Simulation summary

According to PBEsol, SnSr2Sb2 [Cmc21] has a volume per atom of 33.4 A^3/atom. According to PBEsol, CaAg2SiSe4 [I222] has a volume per atom of 23.3 A^3/atom. At the PBEsol level, Ni3MnTe3Se [R3m] shows a volume per atom of 20.8 A^3/atom. At the PET-MAD-S 1.6 (machine-learned potential) level, TiInF5 [Imm2] shows a volume per atom of 18.8 A^3/atom. According to r2SCAN+D3(BJ), 2H-NbTe2 [P63/mmc] has a volume per atom of 26.5 A^3/atom. When NbTe2 (C2/m) is measured, the volume is 26.20 Å³/atom (diffraction). At the PBEsol level, Ga2Ni3Sc [P63/mmc] shows a volume per atom of 13.2 A^3/atom. According to PBEsol, CsLaTeS [P1] has a volume per atom of 36.7 A^3/atom. At the r2SCAN level, AlGaAu2Ba [P4/nmm] shows a volume per atom of 22.8 A^3/atom.